First-principles data

Formula	Space group	Case	Theory	Remark	Calculated energy band gap [eV]	measured
Mg5Te6Zn	P-31m	-	DFT-HSE06	-	0.52	-
Ga3InSe2Te2	R3m	(0001) biaxial strain, ε = +1%	r2SCAN+D4	-	0.45	-
Al3As4In3Sb2	P3m1	(11-20) biaxial strain, ε = -1%	DFT-HSE06	-	0.89	-
Na3Sr3P2Sb	P-62m	-	vdW-DF2	-	0.88	-
CsIrSe2	R3m	-	revPBE0	-	2.77	-
In5Al2As7	R3m	-	DFT-HSE06	-	0.87	-
Co2IrNb	P4/mmm	(110) biaxial strain, ε = -1.6%	DFT-r2SCAN	-	0.00	-
Ge5SSe2Te2	R3m	(0001) biaxial strain, ε = +1%	DFT (LDA)	-	0.22	-
As4BeGe2Zn	I-4	+1% axial strain in the [110] direction	DFT-PBEsol	-	0.49	-
BrCl3KPdRb	Pm	-	DFT-HSE06	-	2.98	-
Pb3SnO6	R-3	+2% uniaxial strain along [11-20]	RS-DDH	-	1.77	-
BaLaZnIn3	P3m1	-	HSE12	-	0.00	-
GeInS3	P-31m	-	HSE06+D3(BJ)	-	1.74	-
Ca2V2O7	C2/m	-	DFT-HSE06	-	4.78	Ca2V2O7 (P-1): band gap = 2.67 eV (powder, UV-visible absorption edge)
rhombohedral silver fulminate (AgCNO)	-	under 4 GPa pressure	DFT-HSE06	-	4.37	-
Ag4AlTa	F-43m	-	HISS	-	0.00	-
SnSi3	Pmmn	-4.5% uniaxial strain along [010], other dimensions held	mTASK	-	0.78	-
Cu2Al2SeS3	C2	+2% uniaxial strain along [010]	DFT-PBEsol	-	1.45	-
CoPdNi4	Cmmm	+2.25% biaxial strain in the (001) plane	WC	-	0.00	-
Heusler AlCo2Ti	-	(001) biaxial strain, ε = +1.2%	TASK	doubtful	0.00	-
AgAu2SrZn2	P-3m1	-	HSEsol	-	0.00	-
InPd3	Pm-3m	+0.8% axial strain in the [110] direction	mBEEF	-	0.00	-
Ti4S2Se5Te	P3m1	on the lattice of Hf4S2Se5Te	BEEF-vdW	-	0.00	-
AgAuCl4	C2/c	biaxially strained by +2% in the (001) plane, cell otherwise fixed	rVV10	-	0.51	-